Task: estimate the SevenNet-l3i5 (machine-learned potential) result for tetragonal MgLi2SnTe4 (I-4).
Answer: enthalpy of formation -0.68 eV per atom

Q: What does PBEsol give for HfGe3Si2N8 (R3m)?
A: The elastic Debye temperature θ_D is 655.5 K.

Q: What does PBEsol give for tetragonal AlB3N4 (P-4m2) ((001) in-plane biaxial strain of +2.4%)?
A: The strain-induced change in total energy is 15.85 meV atom⁻¹ and the avg. in-plane stress (+ = tension) is 14.86 GPa.

Task: estimate the PBEsol result for cubic ScCu4In (F-43m) (+2.4% strain along the [001] axis, no transverse cell relaxation).
Answer: lowest Γ-point phonon frequency excluding acoustic modes (imaginary reported as negative) 100.5 cm-1

Q: What does revTPSS give for SiGe (P63mc) (-0.5% biaxial strain in the (10-10) plane)?
A: The average volume per atom is 21.3 Å^3/atom.

Q: What does PET-OMAD-S (machine-learned potential) give for rhombohedral Mg2In3GaO8 (R-3m)?
A: The bulk modulus K is 144 GPa.

Q: What does r2SCAN give for NaGaO2 (I-42d) (-1% biaxial strain in the (100) plane)?
A: The average volume per atom is 12.7 Å^3/atom.
As measured, unstrained NaGaO2 (Pna21) has a volume of 13.12 Å³/atom (diffraction).

Q: What does MACE-MPA-0 (machine-learned potential) give for monoclinic NbNi2Si3 (Cm)?
A: The highest zone-center phonon frequency of the computed cell is 338.6 cm-1.

Q: What does DD-RSH-CAM give for monoclinic MgBiSbF8 (Cm)?
A: The calculated minimum direct band gap is 8.262 eV.

Task: estimate the r2SCAN result for PtCu2 (C2/m).
Answer: enthalpy of formation -0.15 eV per atom

Q: What does r2SCAN give for trigonal Zn6SeS5 (P31m)?
A: The mass per unit volume is 4.357 g/cm3, the average nearest-neighbor distance is 2.341 Å, the length of lattice vector a is 6.644 Å, the c-axis length is 6.295 Å, the avg. distance from S to its 4 NNs is 2.337 Å and the avg. distance from Se to its 4 NNs is 2.439 Å.

Q: What does HSE06 give for rhombohedral Mg7Se6Te (R3m)?
A: The calculated band gap is 2.35 eV.

Task: estimate the SCAN result for In2GaAlSb3As (P1) (remark: doubtful: it includes the strain energy of another functional's geometry).
Answer: alloy formation enthalpy from the Cm parent compounds In3AlSb3As and Ga3AlSb3As 1.785 meV atom⁻¹

Q: What does PBEsol give for PbO2 (Pnnm) (remark: without LO-TO splitting)?
A: The ω_max(Γ) is 614 cm-1.
Experimentally, PbO2 (P42/mnm) has a highest zone-centre phonon of 653 cm⁻¹ (Raman).

Task: estimate the r²SCAN+D3(BJ) result for monoclinic ZrSe3 (P21/m) ((001) in-plane biaxial strain of +3%).
Answer: first-shell Zr bond distance (max.) 2.953 Å and ε_zz (z normal to the (001) plane) -1.640 %

Q: What does r²SCAN+rVV10 give for trigonal HgF2 (P3m1)?
A: The mass per unit volume is 9.553 g/cm3, the average nearest-neighbor distance is 2.324 Å, the length of lattice vector a is 3.725 Å, the c-axis length is 10.35 Å and the mean distance between the fluorine site and the 3 closest atoms is 2.327 Å.